First-principles data

cubic SnO2 (space group Fd-3m) by PBEsol+U -> calculated band gap 1.61 eV; vs observed: SnO2 (phase not stated): band gap 3.6 eV (bulk, approximate)
trigonal InGaAlN3 (space group P3m1), (11-20) plane strained biaxially by +1.5%, remaining dimensions unchanged by PBE -> calculated band gap 1.06 eV
monoclinic TaZrW2 (space group P2/m), in the unit cell of TaNbW2 by AM05 -> calculated band gap 0.00 eV
hexagonal ZnTe (space group P63mc), -2% strain applied along the [0001] axis by r2SCAN -> calculated band gap 1.77 eV; vs observed: ZnTe (P63mc): band gap 2.3 eV (nanostructure, micro-photoluminescence of single nanowires at room temperature)
tetragonal ordered MgSe0.25Te0.75 (space group I-42m) by HSE06@PBE -> calculated band gap 3.03 eV
tetragonal GeV2Te4 (space group I-4m2), in the unit cell of GeSb2Te4 by PBEsol -> calculated band gap 0.00 eV
orthorhombic SnGeSi (space group Imm2), +3% strain applied along the [100] axis by r2SCAN -> calculated band gap 0.00 eV
rhombohedral Nb2WMo2 (space group R-3m), (0001) plane strained biaxially by -3%, remaining dimensions unchanged by LAK -> calculated band gap 0.00 eV
tetragonal ordered Sn0.5Si0.5S2 (space group P-4m2) by HSEsol -> calculated band gap 2.29 eV
monoclinic Zr2As3PS12 (space group Pm), [001], [010] shear strain component = +0.75% by PBE0@PBE -> calculated band gap 2.59 eV
hexagonal ZnIn2SnO6 (space group P-6m2) by HSE06 -> calculated band gap 0.20 eV
triclinic Pb5SnS4Se2 (space group P1) by AM05 (remark: doubtful: the gap is so narrow that the bands may be crossed or inverted) -> calculated band gap 0.02 eV
trigonal ordered MoS0.5SeTe0.5 (space group P3m1) by GW (G0W0@PBE) -> calculated band gap 0.86 eV
rhombohedral LiSbS2 (space group R-3m), +1% strain applied along the [11-20] axis by PBE0@PBE -> calculated band gap 1.97 eV
corundum-type Ga2O3, +2% strain along the [0001] axis, no transverse cell relaxation by HSE06@PBE -> calculated band gap 4.18 eV; vs observed: unstrained Ga2O3 (α, corundum, R-3c): band gap 5.1 eV
trigonal MnPtNi (space group P3m1), in the unit cell of MnFeNi by PBE -> calculated band gap 0.00 eV
trigonal PbSnNSb (space group P3m1), in the unit cell of PbZrNSb by PBE -> calculated band gap 0.00 eV
trigonal In2GaN3 (space group P3m1) by AM05 (remark: doubtful: so small a gap may close between the k-points) -> calculated band gap 0.10 eV
hexagonal CsBa2PI2 (space group P-6m2), [0001], [11-20] shear strain component = +2.25% by B3LYP -> calculated band gap 2.16 eV
orthorhombic MnFe2Co4Ni5 (space group Pmmm), +2.4% strain applied along the [001] axis by PBEsol -> calculated band gap 0.00 eV
Cd4S2SeTe (space group Cm), +3% uniaxial strain along [010], other dimensions held by PBEsol -> calculated band gap 0.44 eV
rhombohedral FeInO3 (space group R32), 4 GPa by HSE06 -> calculated band gap 3.78 eV
orthorhombic ordered W0.5Mo0.5Se2 (space group Pmmn), -0.5% strain applied along the [010] axis by HSE06+D3(BJ)-ATM -> calculated band gap 1.24 eV; vs observed: W0.5Mo0.5Se2 (monolayer, P63/mmc): optical gap 1.57 eV (monolayer, 300 K, photoluminescence)
rhombohedral Cs2HF (space group R-3m), -1.2% strain applied along the [0001] axis by LDA -> calculated band gap 2.82 eV
cubic YAu2Cd (space group Fm-3m), in the unit cell of YAu2In by r2SCAN -> calculated band gap 0.00 eV
wurtzite InP by GW (G0W0@PBE) -> calculated band gap 0.96 eV; vs observed: InP (P63mc): band gap 1.42 eV (nanostructure, 300 K, photoluminescence)
Ge2BiSb3Te8 (space group Cm) by r2SCAN (remark: doubtful: so small a gap may close between the k-points) -> calculated band gap 0.06 eV
cubic ordered Ge2.5Sn0.5N4 (space group F-43m) by HSE06@PBE -> calculated band gap 2.49 eV
Sc2YN3 (space group C2/m) by PBE -> calculated band gap 0.00 eV
triclinic SnSeS (space group P1), +1% isotropic strain within the (001) plane by HSEsol -> calculated band gap 1.27 eV; vs observed: SnSeS (alloy, P-3m1): band gap 1.59 eV (nanostructure, diffuse reflectance)
BaCaHf2O6 (space group P4/mmm), at 6 GPa by HSE06@PBE -> calculated band gap 5.46 eV
monoclinic Al3B4N7 (space group Cm), 6 GPa by GLLB-SC -> calculated band gap 4.84 eV